{"formula": "ordered In0.5Al0.5P", "sg": "P-4m2, No. 115", "case": "biaxially strained by -3% in the (100) plane", "xc": "GW (G₀W₀@HSE06)", "computed minimum direct energy gap [eV]": 1.940, "measured": "In0.5Al0.5P (alloy, F-43m): smallest direct gap = 2.69 eV (film, 5 K)"}